At the DFT-PBEsol level, ReB2-type RuB<sub>2</sub> shows a phonon-limited resistivity at 300 K of 34.7 μΩ cm. In experiments on RuB2 (orthorhombic layered, puckered boron honeycomb, Pmmn), the resistivity is 22.5 μΩ cm (315 K, electrical transport).

At the DFT-r2SCAN level, hexagonal YCu<sub>2</sub>Zn<sub>3</sub> (space group P6/mmm, No. 191) shows a phonon-limited resistivity at 300 K of 14.5 μΩ cm.